First-principles data

compound  symmetry  system  functional  remark  result
Cu3Au-type PdCu3  -  -  r²SCAN  -  ΔH_f -0.10 eV per atom
cubic antiperovskite lithium oxychloride  -  -  r²SCAN  -  shear elastic modulus 44 GPa; Young modulus 104 GPa
Sc3Tl  Pm-3m  -  r²SCAN  -  net magnetic moment μ 0.48 μB per atom
Li4Sn3Se8  C2/m  (11-2) face  r²SCAN  perhaps lowered by a distortion  specific surface energy 0.28 J m⁻²
Sr22Nb10O47  P1  -  HSE06  -  calculated electronic band gap 4.46 eV
DyAg7Al5  Imm2  -  r²SCAN  -  crystal density 7.74 g/cc; energy relative to competing phases -10 meV/atom; Fermi-level density of states 0.31 per eV per atom
Y4PtSe3  Cmcm  -  optB86b-vdW  -  net magnetic moment μ 0.00 μB per atom
c-Zr3N4  I-43d  -  TASK  -  calculated direct–fundamental bandgap difference (TASK) 0.00 eV
YHf3N4  P63/mmc  (10-16) face  r²SCAN  -  work function 3.13 eV
CuNbO3  C2/m  -  r²SCAN+rVV10  -  crystal density 5.11 g/cc; energy relative to competing phases 52 meV/atom; energy of cohesion 6.03 eV per atom
nickel digermanide  Cmce  temperature: 1000  PET-MAD, by classical dynamics  -  linear thermal expansivity α averaged over 300–1000 K in MD with a foundation potential 18.3 ppm/K
CsScP2S7  C2  -  HSEsol  -  net magnetic moment μ 0.00 μB per atom
ScAl2Ge  I4/mmm  -  r²SCAN  -  net magnetic moment μ 0.00 μB per atom
BaCuSi  P63/mmc  -  r²SCAN  -  shear elastic modulus 23 GPa; Young modulus 61 GPa
HgCd5O6  C2/m  -  r²SCAN  the crystal is unstable  ΔE for O2 release 0.86 eV per molecule
Pd5Ge2  C2/c  -  r²SCAN  -  crystal density 10.46 g/cc; energy relative to competing phases 49 meV/atom; energy of cohesion 4.47 eV per atom; Fermi-level density of states 0.30 per eV per atom
Zn2SnGeAs4  I-4  (100) face  r²SCAN+rVV10  -  specific surface energy 0.87 J m⁻²
Ba3PbN  P63/mmc  -  r²SCAN  -  calculated electronic band gap 0.00 eV
ScZrCoSi2  C2/m  -  r²SCAN  -  volume 15.9 Å³/atom
Mg2CdSe3  Cc  -  a hybrid's calculation of manganese's light (HSE06 ΔSCF on r²SCAN+U's structure, scaled to measurement)  -  emission energy E_em of Mn²⁺ 2.215 eV
Mn4Ni8Ga3Ge  R-3m  -  r²SCAN  -  net magnetic moment μ 1.16 μB per atom
Sr3AlGe2  Pnma  (102) face  r²SCAN  perhaps lowered by a distortion  specific surface energy 0.61 J m⁻²
Pr12Ni6Ge  Im-3  -  r²SCAN  -  crystal density 6.90 g/cc; energy relative to competing phases 28 meV/atom; Fermi-level density of states 1.00 per eV per atom
scandium monoxide  Pmmn  oxygen self-interstitial  r²SCAN  -  binding energy of a single interstitial O atom 6.16 eV; lattice volume expansion due to a single oxygen interstitial 8.4 Å³; change in total magnetic moment of the cell on adding one O atom 0.53 Bohr magnetons